First-principles data

Q: What does r2SCAN give for a S-for-P substitution in monoclinic K3InP2 (space group C2/c) (1 of 8 replaced)?
A: The cell parameter a is 10.36 Å, the lattice parameter b is 14.58 Å, the lattice constant c is 6.835 Å, the average nearest-neighbor distance at the 2-coordinate dopant site is 2.777 Å and the volume change per atom is 2.134 %.

Q: What does PBEsol give for tetragonal V5Mo4Rh (space group P4/mmm)?
A: The ΔH_f is -0.17 eV per atom.

Task: estimate the r2SCAN+rVV10 result for alpha-stannous oxide.
Answer: cell parameter a 3.793 Å and lattice constant c 4.763 Å
Measurements on it find a = 3.802, c = 4.836 Å (tetragonal).

Task: estimate the r2SCAN+D3(BJ) result for a Br-for-S substitution in 1T-niobium disulphide (1 of 18 replaced).
Answer: energy of substitution -0.58 eV

Q: What does r2SCAN give for a Ti-for-W substitution (next to 4 Ag, 4 Al and 4 Cu) in tetragonal W2Ag2CuAl3 (space group P4mm) (1 of 8 replaced)?
A: The cell parameter a is 3.799 Å, the lattice constant c is 8.430 Å, the average nearest-neighbor distance at the 12-coordinate dopant site is 2.769 Å and the volume change per atom is 0.404 %.

Task: estimate the r2SCAN result for Cd substituting for Zn in Cu4ZnAl (space group C2/m) (1 in 6).
Answer: cell parameter a 8.317 Å, lattice parameter b 3.487 Å, lattice constant c 5.405 Å, average nearest-neighbor distance at the 12-coordinate dopant site 2.661 Å and volume change per atom 1.489 %

Q: What does r2SCAN give for tetragonal SrLa3Zn2 (space group P4/mmm)?
A: The cell parameter a is 3.852 Å, the lattice constant c is 13.37 Å, the calculated density is 5.316 g/cc, the mean nearest-neighbour distance is 3.313 Å and the shortest interatomic contact is 3.191 Å.

Task: estimate the r2SCAN+SOC result for rhombohedral YScSe2(11-20) surface (space group R3m) (9.6-Å-thick slab) (remark: doubtful: it includes the strain energy of another functional's geometry).
Answer: surface formation energy 1.01 J/m2

Q: What does PET-OMat-S (machine-learned potential) give for trigonal HfTi2C2N (space group P3m1) (remark: without LO-TO splitting)?
A: The highest-frequency Γ mode without LO–TO splitting is 654 cm-1.

Task: estimate the PBEsol result for tetragonal AuCuIn4(101) surface (space group P4/mmm) (11.1-Å-thick slab).
Answer: surface formation energy 0.75 J/m2

Q: What does PET-OMat-S (machine-learned potential) give for orthorhombic Mg2Y3Au2AgIn (space group Amm2) (remark: doubtful: it relaxed to a cell whose proportions differ from the given one's by over 8%)?
A: The shear modulus (VRH average) is 27.14 GPa, the VRH Young's modulus is 71.56 GPa, the VRH Poisson's ratio is 0.318, the polycrystalline P-wave velocity is 3.703 km s⁻¹, the S-wave velocity of the polycrystalline material is 1.913 km s⁻¹ and the θ_D^el is 223.6 K.

Q: What does r2SCAN give for triclinic Cd2SiGeP3As (space group P1) (remark: doubtful)?
A: The CBM effective mass is 0.23 m₀.

Task: estimate the r2SCAN result for tetragonal Ta3Mo5(100) surface (space group I4/mmm) (6.7-Å-thick slab).
Answer: mean nearest-neighbour distance 2.715 Å, film thickness measured between the outermost atomic centers 4.443 Å and shortest interatomic contact 2.652 Å

Q: What does HSE06+D3(BJ) give for a neutral Te monovacancy in monoclinic Pt3S4Te2 (space group C2/m) (27-atom cell, μ_i = μ_i(pure element)) (remark: doubtful: it includes the strain energy of another functional's geometry)?
A: The formation energy is 2.70 eV.

Q: What does HSE06 give for an Ag-for-Ge substitution in alpha-cristobalite germanium oxide (1 of 8 replaced)?
A: The calculated widest gap in the density of states around E_F is 2.142 eV, the calculated E_gap (HOMO-LUMO) is 0.623 eV, the total spin magnetic moment of the cell is 1 Bohr magnetons and the highest spin magnetic moment among all atomic sites is 0.301 Bohr magnetons.
When undoped GeO2 (rutile, P42/mnm) is measured, the band gap is 4.68 eV.

Task: estimate the HSE06 result for a S-for-Cl substitution in tetragonal Cs2SeF4Cl2 (space group I4/m) (1 of 8 replaced).
Answer: calculated widest gap in the density of states around E_F 2.105 eV, calculated E_gap (HOMO-LUMO) 1.622 eV, total spin magnetic moment of the cell 1 Bohr magnetons and highest spin magnetic moment among all atomic sites 0.291 Bohr magnetons

Q: What does r2SCAN give for a Sb-for-Sn substitution in a sheet of InSnTe (1 of 8 replaced) (remark: doubtful)?
A: The work function Φ is 4.09 eV.

Task: estimate the SCAN result for Nb substituting for Ta in HfTaSnSe6 (space group P3m1) (1 in 4).
Answer: DOS near E_F (about ±0.4 eV) 0.245 states/eV per atom

Task: estimate the HSE06 result for tetragonal ZrPdIn2(110) surface (space group P4/mmm) (9.1-Å-thick slab).
Answer: DOS near E_F (about ±0.2 eV) 0.472 states/eV per atom

Task: estimate the HSEsol result for Sc6GeSe2S3 (space group C2/m).
Answer: calculated energy band gap 0.00 eV

Task: estimate the PET-MAD-S 1.6 (machine-learned potential) result for the neutral Cd self-interstitial in tetragonal Cd5SeTe4 (space group I-4m2) (30-atom cell, μ_i = μ_i(pure element)).
Answer: formation energy 1.54 eV

Q: What does MACE-MPA-0 (machine-learned potential) give for neutral Al on the Zn site in triclinic ZnGaAlSe3Te (space group P1) (35-atom cell, μ_i = μ_i(pure element))?
A: The formation energy is -0.06 eV.

Task: estimate the r2SCANh result for chalcopyrite zinc germanium arsenide.
Answer: atomic volume 22.4 Å3/atom
Experiment gives ZnGeAs2 (I-42d) a volume of 22.40 Å³/atom (diffraction).

Task: estimate the r2SCAN result for orthorhombic VPd(110) surface (space group Pnma) (3.9-Å-thick slab) (remark: doubtful: the cells may be in different spin or electronic states, so their differences needn't come from the stated change).
Answer: surface formation energy 1.97 J/m2